First-principles data

Crystal; Symmetry; System; Theory; Remark; Result; experiment
monoclinic ordered Al₀.₂₅Ga₀.₇₅N; Cm; -; DFT (LDA); -; computed smallest valence-to-conduction band gap at the same k-point 2.569 eV; Al0.25Ga0.75N (alloy, P63mc): band gap 3.95 eV (film, 106 nm, 300 K, spectroscopic ellipsometry)
orthorhombic Mn₃Sn₂TaV₂; Amm2; -; LAK; doubtful: it includes the strain energy of another functional's geometry; mixing energy relative to V₃Mn₃Sn₂ and Ta₃Mn₃Sn₂ in the P6̄m2 structure -30.18 meV per atom; -
monoclinic Se₄SnTa; P2/m; -; DFT (r2SCAN); -; D(E) averaged from about 0.2 eV below to about 0.2 eV above E_F 0.394 states/eV per atom; -
monoclinic Ag₂BaS₂; C2/m; As_S center, doped with 25% arsenic and biaxially strained by -3% in the (101̄0) plane; DFT-PBEsol; -; computed highest occupied to lowest unoccupied eigenvalue gap 0.000 eV; -
tetragonal Co₃Ru₂Si₅; P4/mmm; Ni_Co center (14-fold site), site fraction 1/12; r2SCAN+rVV10; -; D(E) averaged from about 0.4 eV below to about 0.4 eV above E_F 0.471 states/eV per atom; -
monoclinic GeNiPdSi; P2₁/m; -; DFT-PBEsol; -; D(E) averaged from about 0.2 eV below to about 0.2 eV above E_F 0.302 states/eV per atom; -
monoclinic GeSi₅Ta₃ (001) surface; C2; thickness t = 19.9 Å; DFT-PBE; -; surface energy per unit area 2.35 J/m²; -
monoclinic ordered SnS₁.₅Se₀.₅; Pm; two-dimensional structure, 3-layer stack; PBE+D3(BJ); -; harmonic mean of the directional hole effective masses 0.486 m_0; -
orthorhombic Mo₂Si₆W (001) surface; C222; thickness t = 13.2 Å; DFT-PBEsol; -; electron work function 4.28 eV; -
hexagonal ordered InSe₀.₅S₀.₅; P6₃mc; two-dimensional structure, 3-layer stack; r2SCAN+D3(BJ); doubtful; CBM depth below vacuum 4.83 eV; -
rhombohedral ordered Mg₀.₅Zn₀.₅O (112̄0) surface; R3m; thickness t = 6.5 Å; DFT-PBE; -; "average nearest-neighbor distance 1.922 Å; z_max − z_min of the slab's atomic positions 4.948 Å; shortest interatomic contact 1.871 Å"; -
A15 IrTi₃; -; Hg_Ir center, site fraction 1/8; DFT-PBEsol; -; D(E) averaged from about 0.4 eV below to about 0.4 eV above E_F 1.290 states/eV per atom; -
Ca2CuO3; Immm; (010) surface, 5.7 Å film; DFT-PBEsol; -; surface energy per unit area 1.31 J/m²; -
bcc indium; -; -; DFT-PBEsol; -; "D(E) averaged from about 0.2 eV below to about 0.2 eV above E_F 0.466 states/eV per atom; ⟨v_F⟩ 15.08 10⁵ m/s"; -
monoclinic La₂O₆Se; C2/c; -; AM05; doubtful; harmonic mean of the directional hole effective masses 3.056 m_0; -
TiWGe2Si2; C2; -; DFT-PBEsol; -; cell volume per atom 14.4 A^3/atom; -